formula, space group, case, functional, result, measured
Sc₂InB₂N₅, Immm, under an applied pressure of 6 GPa, PBEsol, lattice constant a 2.849 Å; lattice constant b 4.454 Å; lattice constant c 14.99 Å; density 5.172 g/cm³; mean distance to the nearest neighbour 1.891 Å; mean distance from the B site to its 6 nearest neighbours 2.064 Å, -
RbAuSe, Cmcm, -, PBE, lattice constant a 6.947 Å; lattice constant b 8.424 Å; lattice constant c 7.289 Å; density 5.628 g/cm³; mean distance to the nearest neighbour 2.804 Å, "a = 6.782, b = 8.332, c = 6.744 Å (diffraction, on the paper's own axes)"